First-principles data

PBE gives Y4Bi3Sb (Pm-3m) an average volume per atom of 31.2 Å3/atom.

PET-OMAD-S (machine-learned potential) gives tin arsenide (SnAs) (I4/mmm) an average volume per atom of 23.3 Å3/atom.

In the lab, CdO (Fm-3m) shows a volume of 12.94 Å³/atom (diffraction). RPBE gives monteponite (cadmium oxide) an average volume per atom of 14.1 Å3/atom.

PBE predicts that Ca2Ir2S5O (Amm2) has an average volume per atom of 18.0 Å3/atom.

PBE predicts that B1 aluminum phosphide has an average volume per atom of 16.4 Å3/atom.

PBE predicts that Cs2LiSbI4Br2 (Pm) has an average volume per atom of 44.9 Å3/atom.

PBEsol predicts that Pd4TeSe3S4 (P1) has an average volume per atom of 20.2 Å3/atom.

GFN1-xTB (tight binding) predicts that NbMo2WSe8 (Pmm2) has an average volume per atom of 18.9 Å3/atom.

PBE predicts that Cd2SeTe (P3m1) has an average volume per atom of 33.0 Å3/atom.

PBEsol gives YFeNiSi2 (I-4m2) an average volume per atom of 14.4 Å3/atom.

Stillinger-Weber (force field) gives Cd4S3Te (P3m1) an average volume per atom of 26.9 Å3/atom.

PET-OMat-S (machine-learned potential) gives SnPbSi4C2Ge4 (Cm) an average volume per atom of 20.0 Å3/atom.